W2S3Se (Pmm2) (+2% uniaxial strain along [001]) was studied in HSE06@PBE, where its theoretical band gap equals 1.3 eV. Within PBEsol, tetragonal ordered FeS$_{0.5}$Se$_{0.5}$ (P4/nmm) (remark: doubtful) is found to have a theoretical band gap of 0.0 eV. Within PBE0@PBE, tetragonal ordered ZnS$_{0.5}$Se$_{0.5}$ (P$\bar{4}$m2) (ε$_{biax}$ = -1.5% in the (100) plane) is found to have a theoretical band gap of 3.5 eV. AuCu3-type YSn$_3$ (Pm$\bar{3}$m) (constrained to the YPb$_3$ lattice) was studied in PBEsol, where its theoretical band gap equals 0.0 eV. monoclinic ordered Al$_2$Se$_{1.5}$Te$_{1.5}$ (P2/m) (ε$_{biax}$ = +0.5% in the (001) plane) was studied in PBE+D3(BJ), where its theoretical band gap equals 0.0 eV. rhombohedral CuYOS (R3m) was studied in PBE, where its theoretical band gap equals 1.0 eV. Within PBE, trigonal ordered In$_{0.5}$Ga$_{0.5}$Sb (P3m1) (constrained to the InAlSb$_2$ lattice) is found to have a theoretical band gap of 0.0 eV. As measured, unstrained In0.5Ga0.5Sb (alloy, F-43m) has a band gap of 0.43 eV. MgTe (Fm-3m) was studied in r2SCAN, where its theoretical band gap equals 1.0 eV. In experiments on MgTe (F-43m), the band gap is 3.5 eV (quoted in the Experimental column of Table 1). Within r2SCAN, orthorhombic InBNP (Pmm2) is found to have a theoretical band gap of 0.0 eV. Within HSE06@PBE, monoclinic NaMgBO$_3$ (C2/c) is found to have a theoretical band gap of 5.4 eV. rhombohedral ordered In$_{0.5}$Ga$_{0.5}$S (R3m) (constrained to the InGaSe$_2$ lattice) was studied in HSE06@PBE, where its theoretical band gap equals 1.1 eV. 2H delafossite copper(I) gallium oxide was studied in r2SCAN, where its theoretical band gap equals 1.1 eV. Measurements on CuGaO2 (phase not stated) find an optical gap of 3.6 eV (direct absorption edge, at F and L points). Within revPBE, a nanosheet of TiSSe (-1.2% in-plane uniaxial strain perpendicular to the shortest lattice vector) is found to have a theoretical band gap of 0.0 eV. trigonal SnHfS$_2$Se$_2$ (P$\bar{3}$m1) was studied in LDA, where its theoretical band gap equals 0.0 eV. tetragonal ordered InP$_{0.8}$As$_{0.2}$ (I$\bar{4}$m2) (ε$_{biax}$ = -1.5% in the (001) plane) was studied in PBE, where its theoretical band gap equals 0.2 eV. N-phase sodium metaniobate was studied in HSE06@PBE, where its theoretical band gap equals 4.7 eV. In the lab, NaNbO3 (orthorhombic perovskite, Pbcm) shows a band gap of 3.45 eV. Within LDA (VWN), trigonal MoCrS$_2$Se$_2$ (P3m1) (remark: doubtful: the gap is so narrow that the bands may be crossed or inverted) is found to have a theoretical band gap of 0.0 eV. Within GFN1-xTB (tight binding), a sheet of Mo2SSe3 (-1.5% uniaxial strain along a shortest lattice vector) is found to have a theoretical band gap of 1.4 eV. Within vdW-DF-cx, tetragonal WTeO$_6$ (P4/mmm) (pressurized to 3 GPa) is found to have a theoretical band gap of 0.6 eV. Within HSE06@PBE, a sheet of Al4Se3S is found to have a theoretical band gap of 2.7 eV. hexagonal WRuN$_2$ (P6$_3$/mmc) was studied in PBEsol, where its theoretical band gap equals 0.0 eV. Within PBEsol, rock-salt stannous selenide (Fm$\bar{3}$m) (+2.4% (110) biaxial strain, out-of-plane dimension fixed) is found to have a theoretical band gap of 0.0 eV. In the lab, unstrained SnSe (Pnma) shows a band gap of 0.9 eV (approximate). Within PBEsol, rhombohedral strontium hafnium oxide (R3m) is found to have a theoretical band gap of 3.7 eV. As measured, SrHfO3 (cubic perovskite, Pm-3m) has a band gap of 6.1 eV. trigonal ordered Ge$_{1.5}$Si$_{0.5}$C (P3m1) (pressurized to 4 GPa) was studied in revTPSS, where its theoretical band gap equals 0.0 eV.